DFT results

1. CsKSe (space group R-3m): LDA atomic volume 40.1 Å^3/atom
2. HgZn4Se2Te3 (space group R3m): r²SCAN+D4 atomic volume 27.1 Å^3/atom
3. YRu (space group P63/mmc): r2SCAN atomic volume 23.0 Å^3/atom
4. InAlN2 (space group I-42d), uniaxially strained by -1.5% along [001]: vdW-DF-cx atomic volume 12.9 Å^3/atom
5. HgPbS2 (space group P-4m2), under an applied pressure of 2 GPa: HSE06 atomic volume 29.4 Å^3/atom
6. Ga3AlNSb2As (space group Pm): r2SCAN atomic volume 21.8 Å^3/atom
7. Ti2PdSb3 (space group P-4m2): SCAN atomic volume 19.9 Å^3/atom
8. PbZn3Se2Te2 (space group Pm): BEEF-vdW atomic volume 30.2 Å^3/atom
9. Ga8AsN7 (space group P3m1): PBEsol atomic volume 12.5 Å^3/atom
10. Li3MoO3F3 (space group R3), biaxially strained by +1% in the (0001) plane: r²SCAN+SOC atomic volume 10.3 Å^3/atom
11. BaHOI (space group P63mc), under an applied pressure of 1.5 GPa: r²SCAN+D4 atomic volume 25.0 Å^3/atom
12. NbMo3 (space group Immm), under an applied pressure of 8 GPa: r2SCAN atomic volume 15.7 Å^3/atom
13. BaHgSe2 (space group Amm2): r2SCAN atomic volume 31.9 Å^3/atom; vs lab value: BaHgSe2 (Pmc21): volume = 30.76 Å³/atom (153 K, diffraction)
14. Ba2Bi2O2Se3 (space group C2/m): HSE06 atomic volume 26.9 Å^3/atom; vs lab value: Ba2Bi2O2Se3 (P21/c): volume = 26.45 Å³/atom (295 K, diffraction)
15. W2Zr2S7Se (space group P3m1): r²SCAN+D3(BJ) atomic volume 20.4 Å^3/atom
16. Al2PAsO8 (space group Cmmm): LDA atomic volume 8.4 Å^3/atom
17. cobalt monoboride (CoB) (space group Pnma): PBEsol atomic volume 7.5 Å^3/atom; vs lab value: volume = 7.86 Å³/atom (diffraction)
18. WSi (space group P4/nmm), uniaxially strained by +2% along [100]: HSE06 atomic volume 14.0 Å^3/atom
19. chlorine (Cl) (space group P21/c), under an applied pressure of 4.5 GPa: HSE06+D3 atomic volume 22.7 Å^3/atom; vs lab value: Cl (Cmce) at ambient pressure: volume = 29.12 Å³/atom (160 K, diffraction)
20. MgCdCu (space group P4/nmm): PET-MAD-S 1.6 (machine-learned potential) atomic volume 17.3 Å^3/atom
21. TiTaWMo (space group Pmmm): HSEsol atomic volume 15.9 Å^3/atom
22. platinum diselenide (PtSe2) (space group Fd-3m): PET-OMAD-S+D3(BJ) (machine-learned potential) atomic volume 21.5 Å^3/atom; vs lab value: PtSe2 (P-3m1): volume = 20.18 Å³/atom (diffraction)
23. SrMg2N2 (space group P-3m1): PET-OMAD-S+D3(BJ) (machine-learned potential) atomic volume 13.8 Å^3/atom
24. MgTiCuZn (space group F-43m), under an applied pressure of 10 GPa: PET-OMat-S (machine-learned potential) atomic volume 14.1 Å^3/atom
25. cubic aluminum nitride (space group F-43m), uniaxially strained by -3% along [110]: MEAM (force field) atomic volume 10.3 Å^3/atom; vs lab value: unstrained AlN (P63mc): volume = 10.43 Å³/atom (diffraction)
26. Mo6CuAg (space group Pm-3): BEEF-vdW atomic volume 15.6 Å^3/atom
27. Mg2HgZn2Te5 (space group R3m): PET-OMat-S (machine-learned potential) atomic volume 33.0 Å^3/atom
28. SnB2TiO6 (space group R-3): MACE-MPA-0 (machine-learned potential) atomic volume 11.4 Å^3/atom
29. ScAuAg (space group I4mm): rev-vdW-DF2 atomic volume 18.4 Å^3/atom
30. VRu2Cd (space group Fm-3m), under an applied pressure of 10 GPa: HSE06 atomic volume 13.9 Å^3/atom
31. TaNbPd2 (space group P4/mmm): HSE06 atomic volume 16.0 Å^3/atom
32. Hg5S3Se2 (space group R3m): PET-MAD-S 1.6 (machine-learned potential) atomic volume 27.6 Å^3/atom